First-principles data

Calculations on TaMo$_{7}$ (space group C2/m) with EAM (force field) yield an arithmetic mean of the Voigt and Reuss shear moduli of 117.2 GPa, an aggregate Young's modulus Y (VRH) of 305.3 GPa, an isotropic Poisson ratio (VRH) of 0.303, a longitudinal sound speed in the polycrystalline material of 6.094 km/s, a transverse acoustic velocity v$_{T}$ in polycrystalline form of 3.240 km/s and an elastic Debye temperature θ$_{D}$ of 429.0 K.

Calculations on rock-salt AlAs (space group Fm-3m) with GFN1-xTB (tight binding) yield an arithmetic mean of the Voigt and Reuss shear moduli of 37.22 GPa, an aggregate Young's modulus Y (VRH) of 98.27 GPa, a c$_{11}$ of 208.2 GPa, a c$_{12}$ of 32.52 GPa, a c$_{44}$ of 19.12 GPa and an isotropic Poisson ratio (VRH) of 0.320. As measured, AlAs (F-43m) has a shear modulus of 42.4 GPa, a Young's modulus of 116 GPa and a Poisson's ratio of 0.27.

Calculations on rocksalt NbC (space group Fm-3m) with SevenNet-0 (machine-learned potential) yield an arithmetic mean of the Voigt and Reuss shear moduli of 135.8 GPa, an aggregate Young's modulus Y (VRH) of 353.2 GPa, a c$_{11}$ of 591.2 GPa, a c$_{12}$ of 147.6 GPa, a c$_{44}$ of 96.62 GPa and an isotropic Poisson ratio (VRH) of 0.301. In the lab, it shows a shear modulus of 198 GPa (room-temperature experiment of Brown et al. 1966), a Young's modulus of 580 GPa, a C11 of 620 GPa (rock salt, single crystal), a C12 of 200 GPa (rock salt, single crystal), a C44 of 150 GPa (rock salt, single crystal) and a Poisson's ratio of 0.22 (cubic, 293 K).

With EAM (force field), we obtain for Fe$_{3}$Ni$_{5}$Pt$_{8}$ (space group Amm2) an arithmetic mean of the Voigt and Reuss shear moduli of 55.59 GPa and an aggregate Young's modulus Y (VRH) of 153.4 GPa.